Compound, Space group, Case, Theory, Volume per atom [Å3/atom], measured
rock-salt titanium(III) nitride, Fm3̄m, "biaxial ε_∥ = +2%, (111) plane", r²SCAN, 9.7, unstrained TiN (Fm-3m): volume = 9.49 Å³/atom (diffraction)
Pd5SnSe2, I4/mmm, -1.5% biaxial strain in the (001) plane, HSE06+D3(BJ), 16.5, -
Ag₂ZnGeS₂Te₂, Fmm2, -, PBEsol, 25.0, -
Mg₂ZnO₃, P6̄m2, "biaxial ε_∥ = +1%, (0001) plane", rigid-ion Morse (force field), 11.3, -
KTe (dipotassium ditelluride), Pbam, -, SG4, 34.2, KTe (P63/mmc): volume = 42.70 Å³/atom (diffraction)
BaSrAu, P2/m, -, MS0, 46.9, -
Ca2Ir3Si, R-3m, -, SG4, 17.0, -
HfNb₃AuIn, P1, -, HSE12s, 18.9, -